Calculated properties

## Ti5Cr intermetallic in P4/mmm
r²SCAN+rVV10 results
E_form: 0.12 eV per atom

## V2Ru3Zn intermetallic in P4/mmm, uniaxial strain ε = -2.4% along [001]
DFT-PBEsol results
volume: 13.0 Å³ per atom

## bismuth niobate in Cmc2_1
r²SCAN+D3(BJ) results
remark: doubtful: it includes the strain energy of another functional's geometry
E_form: -2.30 eV per atom

## NaScGeBr3Cl3 in P1
DFT-r2SCAN results
total (electronic + ionic) dielectric constant: 14.5

## FeCo3 intermetallic in R-3m
DFT-PBEsol results
remark: without LO-TO splitting
top zone-centre optical mode: 298 cm^-1

## NaTlS2 in R3m
PET-MAD-S 1.6 (machine-learned potential) results
κl,avg (300 K): 1.472 W/(m·K)
basal-plane (⊥ c) lattice thermal conductivity at room temperature: 1.618 W/(m·K)
lattice thermal conductivity κL along c at room temperature: 1.181 W/(m·K)
isotopically pure lattice thermal conductivity κ_pure at room temperature, averaged over x, y and z: 1.473 W/(m·K)

## aluminum indium sulfide (Al3InS6) in Cm
PET-OMat-S+D3(BJ) (machine-learned potential) results
volume: 24.7 Å³ per atom

## Nb5Cr in Cmmm, -1.2% biaxial strain in the (010) plane
SevenNet-l3i5 (machine-learned potential) results
remark: without LO-TO splitting
top zone-centre optical mode: 241 cm^-1

## In3B2P4Sb in R3m
PET-OMat-S (machine-learned potential) results
E_form: 0.10 eV per atom

## barium oxide (Ba4O3) in P-43m
PET-OMat-S+D3(BJ) (machine-learned potential) results
G_VRH: 11.23 GPa
modulus of elasticity (Hill average): 30.05 GPa
elastic stiffness constant C11: 38.81 GPa
elastic stiffness constant C12: 26.90 GPa
elastic stiffness constant C44: 17.15 GPa
Poisson's ratio νH in the Hill approximation: 0.338

## erbium bismuth nitride (Er2BiN2) in I4/mmm
DFT-HSE06 results
magnetic moment per atom: 1.25 μB per atom

## MgCdSi2S6 in R3
MACE-MPA-0 (machine-learned potential) results
volume: 18.7 Å³ per atom

## NaAcSbH in P-6m2, +2% [0001] uniaxial strain, lateral dimensions fixed
DFT-PBEsol results
remark: without LO-TO splitting
top zone-centre optical mode: 818 cm^-1

## magnesium selenate in Cmcm
DFT-r2SCAN results
volume: 12.1 Å³ per atom

## cobalt indium boride (Co2InB2) in Cmmm
DFT-HSE06 results
DOS within ~0.4 eV of EF: 0.312 states/eV per atom
G_VRH: 76.20 GPa
modulus of elasticity (Hill average): 203.2 GPa
highest Γ-point phonon frequency of the simulation cell: 886.3 cm^-1
Poisson's ratio νH in the Hill approximation: 0.333
vL (polycrystal): 6.011 km s⁻¹

## barium calcium sulfide (BaCaS2) in P6_3/mmc
DFT-r2SCAN results
remark: without LO-TO splitting
top zone-centre optical mode: 312 cm^-1

## ilmenite-type magnesium metagermanate, ε_biax = -3% in the (10-10) plane
DFT-HSE06 results
volume: 9.3 Å³ per atom
experimental value: unstrained MgGeO3 (R-3): volume = 9.67 Å³/atom (diffraction)

## GaAlAsSb in Pmm2, ε_biax = -1.5% in the (001) plane
DFT-PBEsol results
lowest optical phonon frequency at Γ (imaginary shown as negative): 61.40 cm^-1
κl,avg (300 K): 29.25 W/(m·K)
isotopically pure lattice thermal conductivity κ_pure at room temperature, averaged over x, y and z: 29.71 W/(m·K)

## InGa2AlAsSb3 in Cm
DFT-HSE06 results
electron effective mass: 0.05 mₑ

## Mg2Si in Fm-3m
PBEsol+D3(BJ) results
lowest optical phonon frequency at Γ (imaginary shown as negative): 289.7 cm^-1

## strontium calcium oxide (SrCa3O4) in Pm-3m, ε_biax = +3% in the (001) plane
DFT-PBEsol results
lowest optical phonon frequency at Γ (imaginary shown as negative): 106.6 cm^-1
average ε∞: 3.857
n∞ (orientational average): 1.964
birefringence (ne − no): 0.009

## NiAu3In2 intermetallic in P-3m1
DFT-r2SCAN results
DOS within ~0.2 eV of EF: 0.316 states/eV per atom

## magnesium nickel boride (MgNi2B2) in I4/mmm
DFT-r2SCAN results
ρ(300 K): 15.2 μΩ-cm

## strontium cobalt silicide (SrCoSi) in P4/nmm
TPSS results
DOS within ~0.2 eV of EF: 0.575 states/eV per atom

## NbCu intermetallic in P2/m
DFT-r2SCAN results
DOS within ~0.2 eV of EF: 0.830 states/eV per atom

## TiNiCoAl intermetallic in F-43m, under 8 GPa
DFT-PBEsol results
volume: 11.7 Å³ per atom

## TaCu2In intermetallic in Fm-3m, +3% biaxial (110) strain at constant perpendicular cell length
DFT-r2SCAN results
lowest optical phonon frequency at Γ (imaginary shown as negative): 110.3 cm^-1

## BaY4Ca in P4/mmm
DFT-HSE06 results
DOS within ~0.2 eV of EF: 1.578 states/eV per atom

## Nb4CSb2P in P-3m1
DFT-PBEsol results
lowest optical phonon frequency at Γ (imaginary shown as negative): 83.01 cm^-1

## Cs2RbNbSe3Te in Cm
DFT-r2SCAN results
average ε∞: 3.971
n∞ (orientational average): 1.993

## barium titanium sulfide (Ba3Ti2S7) in I4/mmm, under 1 GPa
DFT-PBEsol results
remark: without LO-TO splitting
top zone-centre optical mode: 340 cm^-1

## Ge5S2Se2Te in R3m
HISS results
computed minimum direct energy gap: 1.183 eV
directional harmonic mean hole mass ⟨1/mh*⟩⁻¹: 0.529 mₑ